DFT results

[HSE06] Sn3GeS8 (P1): calculated band gap = 2.73 eV
[HSE06] Li2TaBiO6 (R3), +0.5% biaxial strain in the (0001) plane: calculated band gap = 3.05 eV
[HISS+SOC] AlRu5 (P-6m2, no. 187): calculated band gap = 0.00 eV
[DD-r²SCANH] indium monosulfide (C2/m, no. 12): calculated band gap = 2.05 eV; vs experimental value: InS (Pnnm): band gap 1.9 eV (single crystal, 300 K, optical measurements)
[HSE06] AlWNb2 (Fm-3m, no. 225): calculated band gap = 0.00 eV
[LDA] CuScSe2 (R-3m, no. 166): calculated band gap = 0.58 eV
[HSE06] KNa2MgH5 (Immm): calculated band gap = 3.92 eV
[PBEsol0] KBrCl2 (R-3m), +3% shear strain between [1-100] and [0001]: calculated band gap = 4.58 eV
[HSE03] Sn3Se2Te4 (P-3m1, no. 164), fixed Zr3Se2Te4 cell: calculated band gap = 0.00 eV
[LDA (VWN)] NaAsS2 (C2/c, no. 15): calculated band gap = 1.05 eV; vs experimental value: NaAsS2 (P21/c): band gap 2.23 eV
[HSE06] MnNbAl (P63/mmc), on the lattice of TiNbAl: calculated band gap = 0.00 eV
[r²SCAN+rVV10] SnAg2MgSe4 (I-42m, no. 121), under biaxial strain of +1% in the (100) plane, other dimensions fixed: calculated band gap = 0.42 eV
[r²SCAN+D3(BJ)] In6Ir (P4/mmm, no. 123): calculated band gap = 0.00 eV
[HSE06+D3(BJ)] Sc3AsS2Se4 (Cm, no. 8): calculated band gap = 1.34 eV
[HSE06] CoNb (P2/m, no. 10): calculated band gap = 0.00 eV
[HSE06] MgScSe2 (P4/mmm): calculated band gap = 0.00 eV
[HSE06] MgTlO6I (P312), at 4 GPa: calculated band gap = 2.26 eV
[HSE06] KHIBr (P63mc, no. 186): calculated band gap = 5.12 eV
[r2SCAN] Pd3Ta (Fmmm, no. 69): calculated band gap = 0.00 eV
[r2SCAN] ZnPdY2O6 (R-3, no. 148): calculated band gap = 2.03 eV
[HSE06] AgBa2NaBr6 (R3, no. 146), P = 0.5 GPa: calculated band gap = 4.36 eV
[LDA] ordered CdS0.25Te0.75 (R3m, no. 160) (remark: doubtful: the gap is so narrow that the bands may be crossed or inverted): calculated band gap = 0.13 eV
[HSE06] InCu3 (I4/mmm, no. 139): calculated band gap = 0.00 eV
[HSE06] cubic barium zirconate: calculated band gap = 4.71 eV; vs experimental value: band gap 5.1 eV (powder, UV-vis diffuse reflectance)